Calculated properties

| Crystal | Symmetry | Case | Method | Remark | Top optical phonon [cm⁻¹] | lab value |
|---|---|---|---|---|---|---|
| fluorite-type CoSi$_2$ | Fm$\bar{3}$m | +0.75% uniaxial strain along [001] | PBE+rVV10L | without LO-TO splitting | 335 | - |
| hexagonal WC | P$\bar{6}$m2 | at 5 GPa | PET-OMat-S (machine-learned potential) | without LO-TO splitting | 625 | - |
| ScInAlN$_3$ | P3m1 | - | GGA-PBEsol | without LO-TO splitting | 662 | - |
| ZnO | F$\bar{4}$3m | +2.4% biaxial strain in the (001) plane, other dimensions held | PBE+D3 | without LO-TO splitting | 356 | ZnO (P63mc): highest zone-centre phonon 552 cm⁻¹ (the silent B1 mode, at 10 K, by inelastic neutron scattering, on a single crystal) |
| VMoC | I$\bar{4}$m2 | - | GGA-PBEsol | without LO-TO splitting | 800 | - |
| B1 InP | - | - | GGA-PBEsol | without LO-TO splitting | 173 | InP (zinc blende, F-43m): highest zone-centre phonon 302 cm⁻¹ (confocal micro-Raman) |
| AgGa | P$\bar{6}$m2 | - | PBE+D3(BJ) | without LO-TO splitting | 192 | - |
| B2 KI | - | - | GGA-PBEsol | without LO-TO splitting | 75 | KI (Fm-3m): highest zone-centre phonon 101 cm⁻¹ (film, far-infrared transmission) |
| delafossite CuGaO$_2$ | - | at 5 GPa | GGA-PBEsol | without LO-TO splitting | 730 | CuGaO2 (rhombohedral delafossite, R-3m) at ambient pressure: highest zone-centre phonon 729 cm⁻¹ (Raman spectroscopy) |
| CaSi$_2$ | I4/mmm | - | GGA-PBEsol | without LO-TO splitting | 431 | CaSi2 (layered Zintl phase, R-3m): highest zone-centre phonon 415 cm⁻¹ (powder, Raman spectroscopy) |
| B2NP | P-4m2 | - | GFN1-xTB (tight binding) | without LO-TO splitting | 909 | - |
| SnSi7 | P-4m2 | - | GGA-PBEsol | without LO-TO splitting | 485 | - |
| BaCu$_2$S$_2$ | I4/mmm | - | GGA-PBEsol | without LO-TO splitting | 300 | - |
| δ-TiN | - | - | GGA-PBEsol | without LO-TO splitting | 536 | - |
| B1 TaC | - | +0.8% biaxial strain in the (001) plane | GGA-PBEsol | without LO-TO splitting | 575 | - |
| NbTa$_2$ | P$\bar{3}$m1 | - | GGA-PBEsol | without LO-TO splitting | 171 | - |